DFT results

We ran rVV10 on Al4Te3SeAt4 (space group P1) (at 2 GPa) (remark: without LO-TO splitting) and found that its highest optical phonon frequency at Γ is 370 cm⁻¹.
When HgTe (space group F-43m) (-2.4% biaxial strain in the (001) plane) is calculated with Stillinger-Weber (force field), the atomic volume is 33 A^3/atom. As measured, unstrained HgTe (F-43m) has a volume of 34.01 Å³/atom (diffraction).